PBE+D3(BJ) gives PtSSe [C2/m] (+4.5% equibiaxial strain in (010)) a volume of 20.1 Å³/atom.

PBEsol predicts that NbWV2Si4 [Pmm2] has a volume of 14.0 Å³/atom.

SCC-DFTB (tight binding) gives 2H-Si (uniaxial [1-100] strain of -1.2%) a volume of 20.2 Å³/atom. In experiments on unstrained Si (Fd-3m), the volume is 20.02 Å³/atom (298 K, diffraction).

PET-OMat-S (machine-learned potential) gives FeCo4Ni3 [P3m1] a volume of 10.8 Å³/atom.